DFT results

Cr5Ge3 (#140) / BEEF-vdW, with its ensemble's spread / formation enthalpy 0.0 eV/atom
Bi2Ge3O9 (#176) / LAK / formation enthalpy -1.7 eV/atom
hauerite (manganese disulfide) / vdW-DF2 / lattice parameter along the a axis 6.207 Å; vs lab value: a = 6.1 Å (cubic)
stannite-type CZGSe / r2SCANh / volume per atom 22 Å³/atom; vs lab value: volume 21.73 Å³/atom (diffraction)
6H-perovskite Ba3ZnSb2O9 / revPBE / volume per atom 15 Å³/atom; vs lab value: volume 14.29 Å³/atom (diffraction)
spinel Sn3N4 (Fd-3m) / B3LYP / lattice parameter along the a axis 9.105 Å; vs lab value: a = 9.014 Å (powder X-ray diffraction)
K3CdB5O10 (#14) / r2SCAN+D3 / formation enthalpy -2.4 eV/atom
rock-salt titanium monocarbide (#225) / HSE06 / volume per atom 10 Å³/atom; vs lab value: volume 10.13 Å³/atom (diffraction)
barium magnesium fluoride (BaMgF4) (#36) / HSEsol / static relative permittivity 11; vs lab value: BaMgF4 (Cmc21): static permittivity 10 (film)
empressite (AgTe) / HSE06+D3 / lattice parameter along the a axis 19.815 Å / b lattice parameter 8.767 Å / lattice constant c 4.457 Å; vs lab value: a = 20.1, b = 8.882, c = 4.614 Å (diffraction, on the paper's own axes)
rock-salt niobium monocarbide (#225) / r2SCAN+rVV10 / volume per atom 11 Å³/atom; vs lab value: volume 11.16 Å³/atom (diffraction)
BST50 (BaSrTi2O6) (#225) / vdW-DF-cx / formation enthalpy -3.3 eV/atom
SrMg3SiN4 (#88) / HSE06 / formation enthalpy -1.0 eV/atom
TiMn2 (#194) / PBE / volume per atom 13 Å³/atom; vs lab value: volume 13.38 Å³/atom (diffraction)
cubic Laves phase ZrFe2 / PBE / volume per atom 14 Å³/atom; vs lab value: volume 14.83 Å³/atom (diffraction)
W18O49 (P2/m) / BEEF-vdW / lattice parameter along the a axis 14.201 Å / b lattice parameter 3.818 Å / lattice constant c 17.897 Å / unit cell parameter beta 110.64 degrees; vs lab value: a = 18.329, b = 3.784, c = 14.037 Å (polycrystal, powder X-ray diffraction, on the paper's own axes)
hexagonal tetraphosphorus decaoxide (#161) / HSEsol / formation enthalpy -2.1 eV/atom; vs lab value: formation enthalpy -2984 kJ/mol (hexagonal, single crystal, 298.15 K, relative to white phosphorus)
buetschliite (K2Ca(CO3)2) / r2SCAN+rVV10, Reuss's bound, as under hydrostatic pressure / bulk elastic modulus 52 GPa; vs lab value: bulk modulus 46.9 GPa (single crystal, 295 K, single-crystal and powder synchrotron XRD in a diamond anvil cell)
CuNb3O8 (P21/c) / r2SCANh / calculated bandgap 1.5 eV; vs lab value: band gap 1.27 eV (powder, optical absorption edge)
ZnSO4·7H2O (P212121) / BLYP / effective isotropic shear modulus μ 10.9 GPa / aggregate Young's modulus 27.9 GPa / isotropic Poisson's ratio 0.286 / C11 35.4 GPa / C12 16.9 GPa / C13 15.1 GPa
zircon-type lutetium orthovanadate (#141) / B3LYP (remark: the highest polar mode's) / TO phonon frequency at Γ 812 1/cm
gaspéite (nickel(II) carbonate) / r2SCAN0 / lattice parameter along the a axis 4.575 Å / lattice constant c 14.661 Å; vs lab value: a = 4.612, c = 14.735 Å (calcite type)
cubic perovskite cesium calcium chloride (#221) / r2SCAN-L / calculated bandgap 5.8 eV
ScRh3 (Pm-3m) / PBE / lattice parameter along the a axis 3.926 Å; vs lab value: a = 3.909 Å (diffraction)
manganese distannide (MnSn2) (#140) / r2SCAN0 / volume per atom 22 Å³/atom; vs lab value: volume 19.94 Å³/atom (157 K, diffraction)
monoclinic diboron trisulfide (#14) / MS2 / volume per atom 22 Å³/atom; vs lab value: volume 20.04 Å³/atom (diffraction)
Mg2Cu (Fddd) / r2SCAN / energy of cohesion 2.54 eV/atom
skutterudite rhodium triantimonide / vdW-DF-cx / C33 189 GPa / C44 47.3 GPa / C66 47.3 GPa
alpha-molybdenum(VI) oxide (#62), on the r2SCAN+rVV10 structure / evGW0 / calculated bandgap 3.9 eV; vs lab value: band gap 2.9 eV (direct)
rock-salt cesium fluoride (#225), on the r2SCAN structure / DD-r2SCANH with spin-orbit coupling / calculated bandgap 10.1 eV; vs lab value: band gap 9.9 eV
orthorhombic yttrium trifluoride / HSE06 / formation enthalpy -4.3 eV/atom; vs lab value: formation enthalpy -1718 kJ/mol (at 298 K)
MgIn2S4 (Imma) / RPBE / calculated smallest direct gap 0.85 eV